Computed values

crystal & space group & system & theory & volume per atom [Å³ per atom] & measured \\
\hline
CeAuGe & P6$_3$mc & -0.8% (11$\bar{2}$0) biaxial strain & DFT-PBEsol & 21.6 & unstrained CeAuGe (P63mc): volume 22.79 Å³/atom (diffraction) \\